Calculated properties

As measured, FeNi2 (alloy, Fm-3m) has a saturation moment per atom of 1.444 μB (2 K, SQUID). When FeNi2 (I41/amd) is calculated with DFT (r2SCAN), the largest site-resolved magnetic moment is 3.08 μB, the saturation magnetisation μ_0M_s is 1.57 T, the absolute spin polarisation at the Fermi level is 71 % and the energy change from FM to the most stable non-FM ordering is 74 meV per magnetic atom.
When WFe2B4 (Immm) is calculated with DFT (r2SCAN), the magnetization M is 0.00 μB/atom.
We ran DFT (r2SCAN) on the Ti2Al (312) surface (I4/mcm) and found that its E_surf is 1.84 J/m^2.
When Mo11FeSi24 (C2) is calculated with DFT (r2SCAN), the G-modulus is 156 GPa and the tensile modulus is 376 GPa.
When A15 V3Pt (Pm-3n) is calculated with DFT (r2SCAN), the E_f is -0.49 eV per atom.
When GdTl3 (Pm-3m) is measured, the volume is 25.79 Å³/atom (diffraction). We ran DFT (r2SCAN) on GdTl3 (Pm-3m) and found that its average volume per atom is 26.8 Å³ per atom.
When KLiTe (P4/nmm) is measured, the volume is 30.12 Å³/atom (diffraction). When KLiTe (P4/nmm) is calculated with DFT (r2SCAN), the average volume per atom is 30.1 Å³ per atom.
We ran DFT (r2SCAN) on LiWO2(AsO4) (Pna21) and found that its theoretical density is 5.85 g/cc, its energy above the convex hull of competing phases is 47 meV per atom and its cohesive energy Ec is 5.21 eV per atom.
When MnAs2Se4 (R-3m) is calculated with r2SCAN+rVV10, the sliding energy barrier is 1.77 meV/Å^2 and the energy barrier for interlayer sliding at the more resistant gap if two exist is 1.77 meV/Å^2.
We ran DFT (r2SCAN) on the BaPd5 (21-32) surface (P6/mmm) and found that its E_surf is 1.31 J/m^2.
When the Bi3OSe3 (11-22) surface (P63/m) is calculated with r2SCAN+rVV10, the electron work function is 4.11 eV.
We ran a fit to the RPA's screening (on r2SCAN's bands) on MgBe2Se3 (Cc) and found that its reciprocal screening length is 1.22 Å⁻¹.
In experiments on WSb2O6 (P-1), the band gap is 2.42 eV (nanostructure, UV-vis absorption edge of a suspension) and the band gap is 2.38 eV (nanostructure, UV-vis absorption edge of a suspension). When WSb2O6 (Fmm2) is calculated with hybrid DFT (HSE06), the calculated Eg (direct) is 3.27 eV and the calculated band gap with SOC is 2.94 eV.
When SrNb2O6 (P21/c) is measured, the band gap is 4.18 eV (powder, UV-vis diffuse reflectance absorption edge). When strontium metaniobate (Fm-3m) is calculated with G0W0 from r2SCAN, the quasi-particle gap from single-shot GW is 2.92 eV.
When LiTi3N4 (Cmmm) is calculated with DFT (r2SCAN), the E_f is -1.72 eV per atom.
When Y15ScZr16O56 (R-3m) is calculated with hybrid DFT (HSE06), the calculated bandgap energy is 4.35 eV.
When TiMn2GaC2 (P63/mmc) is calculated with DFT (r2SCAN), the G-modulus is 116 GPa and the tensile modulus is 283 GPa.
As measured, CaTiO3 (I4/mcm) has a volume of 11.76 Å³/atom (298 K, diffraction). We ran DFT (r2SCAN) on tetragonal CaTiO3 (I4/mcm) and found that its average volume per atom is 11.2 Å³ per atom.
We ran r2SCAN+rVV10 on magnesium iodate (P3) and found that its magnetization M is 0.00 μB/atom.
We ran DFT (r2SCAN) on TiMnGe (P-62m) and found that its incompressibility is 114 GPa.
We ran r2SCAN+rVV10, against HSE06's band edges on H(i) in MgCd2Te3 (Cc) and found that its energy separation between the deepest defect level and the nearest band edge is 0.99 eV, its donor level below the CBM is 0.99 eV, its acceptor level position above Ev is 1.16 eV and its H⁺ interstitial formation energy at the valence band edge is 0.89 eV.
When the BaZn(SeO3)2 (010) surface (P21/c) is calculated with r2SCAN+rVV10, the E_surf is 0.51 J/m^2.
We ran DFT (r2SCAN) on Bi3InO6 (Cmc21) and found that its theoretical density is 8.70 g/cc, its energy above the convex hull of competing phases is 85 meV per atom and its cohesive energy Ec is 3.97 eV per atom.
We ran DFT (r2SCAN) on Rb2GeTe3O12 (R-3m) and found that its magnetization M is 0.00 μB/atom.
We ran DFT (r2SCAN) on Zr3Pd3Al2 (P63/mcm) and found that its magnetization M is 0.00 μB/atom.
We ran r2SCAN+rVV10 on Li4Hf3S8 (R-3m) and found that its E_f is -1.69 eV per atom.
When Rh on Ge's site in ZnBeGe2N4 (I-4) is calculated with the study of a defect (r2SCAN, against HSE06's band edges), the formation energy of the defect with the Fermi level at mid-gap, under growth conditions that favour it is 5.94 eV and the mid-gap defect formation energy minimised over sites and allowed chemical potentials is 5.94 eV.
When rock-salt HfN (Fm-3m) is calculated with r2SCAN+rVV10, the Wulff shape elongation is 1, the flatness of the Wulff polyhedron is 1, the relative area of the most exposed facet family in the Wulff construction is 61 %, the ⟨γ⟩_Wulff is 2.132 J/m^2, the formation energy of a 5 nm nanoparticle is -1.763 eV per atom and the Wulff crystal sphericity is 0.89.
When K2HoF5 (Pnma) is calculated with r2SCAN+rVV10, the incompressibility is 46 GPa.
When PbGe7 (P-43m) is calculated with r2SCAN+rVV10, the E_f is 0.12 eV per atom.
We ran a Pourbaix diagram (r2SCAN, with tabulated energies of ions and oxides) on HfZr4C5 (I4/mmm) (pH: 7) and found that its ΔG_pbx (pH 7, 1.23 V) is 6.64 eV per atom, its atomic fraction lost to dissolution or gas evolution at pH 7 and 1.23 V (excluding O and H) is 50 % and its PBR based on oxygen-containing solid products (pH 7, 1.23 V) is 1.4.
We ran r2SCAN+rVV10 on GdInBr6 (C2) and found that its E_f is -1.53 eV per atom.